Calculated properties

[r²SCAN] orthorhombic ZrZnN2(210) (Pna2_1, #33) (remark: may be polar): surface energy σ = 1.72 J m⁻²
[r²SCAN] Hf3SnO8 (P1): mean atomic volume = 11.7 Å³/atom
[r²SCAN] Y2Co15Ga2 (R-3m), (21-31) surface: surface energy σ = 2.09 J m⁻²
[r2SCAN+rVV10] orthorhombic CdDyCsSe3(010) (Cmcm, #63) (remark: 4f levels left out): ionization potential (IP) = 3.13 eV
[r²SCAN] Pr2NiRu (P21/m): E_f = -0.19 eV per atom
[r²SCAN] triclinic Ru8Al7NiO32 (P-1, #2): elastic shear modulus = 109 GPa, Young's modulus (Y) = 283 GPa
[r2SCAN+rVV10] tetragonal MgAg2GeSe4 (I-4, #82): E_f = -0.52 eV per atom
[r2SCANh] TiGe11N16 (Pm): computed E_g^SOC = 3.69 eV, ρ = 5.13 g/cm3, energy above the convex hull of competing phases = 25 meV atom⁻¹
[r²SCAN] YU2O7 (R-3m): total magnetic moment per atom = 0.10 Bohr magnetons per atom
[r²SCAN] hexagonal Pt3U (P6_3/mmc, #194): E_surf for the lowest-energy termination of the most easily formed face = 1.38 J m⁻², work function of the most stable termination of the lowest-energy surface = 4.19 eV
[OFR2] orthorhombic ZnAg3Ca4 (Pmm2, #25): E_f = -0.28 eV per atom
[r2SCAN+rVV10] Bi2SbTe3 (P-3m1), (0001) surface: work function φ = 4.51 eV
[r²SCAN] monoclinic MoWNb3(20-1) (C2/m, #12) (remark: on (20−1), with the saddle 0.28 eV below the gas): H2 dissociation barrier starting from the gas-phase molecule at the r2SCAN level = 0 eV
[r²SCAN] hexagonal Ta5Si3N(11-22) (P6_3/mcm, #193) (remark: on (11−22), O next to Ta, H to N): final-state energy for H2O dissociation onto adjacent sites (r2SCAN) = -1.10 eV
[r²SCAN] Y3Cu4Ge4 (Immm): ρ = 7.00 g/cm3, energy above the convex hull of competing phases = -21 meV atom⁻¹, cohesive energy of the solid = 4.64 eV per atom, density of states at the Fermi energy = 0.19 per eV per atom
[r2SCAN+U, with faces that a learned potential relaxed and DFT didn't] monoclinic NbCuO3 (C2/m, #12): nanoparticle formation energy ΔE_f at a size of 5 nm, using slab models relaxed only with a machine-learned interatomic potential = -2.162 eV per atom
[HSE] orthorhombic antiperovskite Sr3SiO: computed lowest direct bandgap = 0.76 eV, computed E_g^SOC = 0.76 eV, ρ = 3.98 g/cm3, energy above the convex hull of competing phases = -13 meV atom⁻¹; vs measured: optical gap = 0.84 eV (from a Tauc plot for a direct gap, at room temperature, by diffuse reflectance, on a pressed powder), band gap = 0.84 eV (powder, diffuse reflectance)
[r²SCAN] hexagonal Cu3Pm (P6_3/mmc, #194): E_f = -0.12 eV per atom
[r²SCAN] cubic Cu64O (F-43m, #216), spin-paired calculation: ρ = 9.08 g/cm3, cohesive energy of the solid = 3.87 eV per atom, density of states at the Fermi energy = 0.223 per eV per atom
[r2SCAN+U+rVV10] monoclinic NbTiCrO6(010) (Pc, #7): surface energy σ = 1.49 J m⁻²
[r²SCAN] tetragonal Ni2MgLa2 (P4/mbm, #127): elastic shear modulus = 21 GPa, Young's modulus (Y) = 57 GPa
[r²SCAN] In4SiO8 (C2/m): compression modulus = 75 GPa
[r²SCAN] orthorhombic Cr3V13 (Amm2, #38): E_f = 0.03 eV per atom
[DD-RSH-CAM with spin-orbit coupling] HgZn2Te3 (Cc): computed DD-RSH-CAM E_g(min. direct) − E_g(fundamental) = 0.00 eV
[HSE06+D3] tetragonal Al5CuTe8 (P-42m, #111): computed lowest direct bandgap = 1.65 eV, computed E_g^SOC = 1.45 eV, ρ = 5.05 g/cm3, energy above the convex hull of competing phases = 8 meV atom⁻¹
[r²SCAN] tetragonal Co4Fe3 (I4/mmm, #139): mean atomic volume = 11.3 Å³/atom
[RPBE] Hf2ZnN (Cmcm): energy of oxygen adsorption with the revised Perdew–Burke–Ernzerhof (RPBE) functional = -1.63 eV, energy of carbon adsorption with the revised Perdew–Burke–Ernzerhof (RPBE) functional = 2.19 eV, RPBE adsorption energy of C relative to that of O = 3.81 eV
[r²SCAN] trigonal AlMo2(01-11) (P-3m1, #164) (remark: on (01−11), next to Al and Mo): ΔE‡_diss(N2*, r²SCAN) = 0.77 eV, final-state energy for N2 dissociation onto adjacent sites (r2SCAN) = -2.39 eV, transition-state energy E_TS for dissociative adsorption of N2 (r²SCAN) = -0.177 eV
[r²SCAN] Zr13Ni26Si26C (I4/m), no spin: ρ = 6.43 g/cm3, cohesive energy of the solid = 5.70 eV per atom, density of states at the Fermi energy = 0.489 per eV per atom
[r²SCAN] tetragonal CoFeGe4 (I422, #97): elastic shear modulus = 65 GPa, Young's modulus (Y) = 165 GPa
[G₀W₀@r2SCAN (with r2SCAN's spin-orbit coupling added)] weberite strontium pyroantimonate: computed minimum direct band gap (G0W0+SOC) = 4.36 eV, computed minimum direct gap minus fundamental gap from G0W0 with spin-orbit coupling = 0.31 eV
[r²SCAN] tetragonal Y2PSe (I4_1/amd, #141): elastic shear modulus = 58 GPa, Young's modulus (Y) = 142 GPa